Crystal & Symmetry & Case & Theory & Remark & Result & measured \\
\hline
MoSbBi & I4/mmm, no. 139 & +1.5% (001) biaxial strain & r²SCAN+D3(BJ) & - & calculated VBM–CBM gap 0.00 eV & - \\
Ga$_2$SeTe$_2$ & R-3m, no. 166 & fixed Sb$_2$SeTe$_2$ cell & r²SCAN+rVV10 & without LO-TO splitting & highest-frequency Γ mode without LO–TO splitting 178 cm⁻¹ & - \\
MgZnO$_2$ & P-3m1, no. 164 & - & HSE06+BSE & - & index of refraction at 589 nm (excitons included) 1.957 & - \\
Y$_3$PtGa$_3$Si$_2$ & P-62m, no. 189 & - & DFT-HSE06 & without LO-TO splitting & highest-frequency Γ mode without LO–TO splitting 323 cm⁻¹ & - \\
V & P6/mmm & - & DFT-r2SCAN & - & frequency of the lowest Γ-point optical mode (negative values denote imaginary frequencies) -188.2 cm⁻¹ & - \\
HfZr$_2$C$_2$ & R-3m, no. 166 & fixed HfTi$_2$C$_2$ cell & DFT-r2SCAN & - & DOS near E$_F$ (about ±0.2 eV) 0.326 states/eV per atom; directionally averaged bare plasma frequency 3.469 eV; bare in-plane plasma frequency ω$_p$,ab 3.681 eV; ω$_p$ ∥ c 3.001 eV; (ρλ)_avg over directions 19.03 10⁻¹⁶ Ω m²; basal-plane resistivity scaling figure of merit (ρ$_{0λ}$) 16.95 10⁻¹⁶ Ω m² & - \\
YCu2Al & R-3m & - & DFT-r2SCAN & - & ρ$_{ab}$ (phonon-limited, 300 K) 10.23 μΩ·cm; phonon-limited resistivity along the c axis at 300 K 26.06 μΩ·cm; dimensionless electron–phonon coupling λ$_{el}$-ph 0.284; mean free path l$_e$ of conduction electrons at 300 K 11.23 nm & - \\
Ti$_4$AuSnC$_2$ & P-6m2, no. 187 & - & DFT-PBEsol & without LO-TO splitting & highest-frequency Γ mode without LO–TO splitting 629 cm⁻¹ & - \\
iodine & P2/c, no. 13 & +1% (001) biaxial strain & rVV10 & - & unit cell dimension a 4.485 Å; b-axis lattice constant 4.762 Å; lattice constant c 8.842 Å; theoretical density 4.949 g/cm3; average distance from each atom to its closest neighbor 3.004 Å; distance from iodine to the closest atom in its first coordination shell 3.004 Å & unstrained I2 (orthorhombic, Cmce): density = 4.93 g/cm³ (293 K) \\
SnSi$_5$ & I-4m2, no. 119 & - & TASK & - & hole effective mass (harmonic mean over directions) 0.183 m_0 & - \\
Sn$_2$CGe & Fmm2, no. 42 & - & SevenNet-0 (machine-learned potential) & - & enthalpy of formation 0.59 eV per atom & - \\
ScCu4Ga & F-43m & - & DFT-PBEsol & without LO-TO splitting & highest-frequency Γ mode without LO–TO splitting 350 cm⁻¹ & - \\
LaNi$_4$Ga & Cmmm, no. 65 & - & DFT-HSE06 & - & compression modulus 133 GPa & - \\
zincblende gallium(III) nitride & - & +1.5% axial strain in the [111] direction & DFT-PBEsol & - & calculated VBM–CBM gap 1.61 eV & unstrained GaN (zincblende, F-43m): band gap = 3.3 eV (low temperature) \\
GaGeSb$_2$ & R-3m, no. 166 & - & DFT-r2SCAN & without LO-TO splitting & highest-frequency Γ mode without LO–TO splitting 145 cm⁻¹ & - \\
Al5Ge3 & P1 & - & DFT-HSE06 & doubtful: it relaxed to a cell whose proportions differ from the given one's by over 8% & calculated VBM–CBM gap 0.00 eV & - \\
Ca2CuO2F2 & I4/mmm & - & PBEsol+DMFT & - & largest long-lived d-shell local moment in the paramagnetic state 0.778 μ_B; largest instantaneous d-electron local moment 0.908 μ_B & - \\
TbSH & P4/nmm & - & DFT-PBEsol & - & theoretical density 7.183 g/cm3; average distance from each atom to its closest neighbor 2.459 Å; unit cell dimension a 3.735 Å; lattice constant c 6.363 Å; avg. NN distance at the H site (8 neighbors) 2.475 Å & - \\
Zn$_4$SSe$_3$ & R3m, no. 160 & - & DFT-PBEsol & without LO-TO splitting & highest-frequency Γ mode without LO–TO splitting 313 cm⁻¹ & - \\
SBr & Aea2 & at 4 GPa & r²SCAN+D3(BJ) & without LO-TO splitting & highest-frequency Γ mode without LO–TO splitting 560 cm⁻¹ & - \\
TiIr & Cmmm & - & HISS & - & atomic volume 14.6 Å^3/atom & TiIr (P4/mmm): volume = 15.21 Å³/atom (diffraction) \\
V$_2$B$_3$ & Cmcm, no. 63 & -1% (001) biaxial strain & MACE-MPA-0 (machine-learned potential) & - & energy difference ΔE with respect to the unstrained lattice 4.021 meV/atom; direction-averaged in-plane stress σ$_{ip}$ (positive for tension) -7.852 GPa & - \\
GaAl$_4$P$_5$ & I-4, no. 82 & +1% (110) biaxial strain & DFT-r2SCAN & without LO-TO splitting & highest-frequency Γ mode without LO–TO splitting 436 cm⁻¹ & - \\
Al$_2$At$_3$ & I4$_1$/amd, no. 141 & - & vdW-DF-cx & doubtful: the k-mesh, or the interpolation on it, may be too coarse & DOS near E$_F$ (about ±0.2 eV) 0.391 states/eV per atom & - \\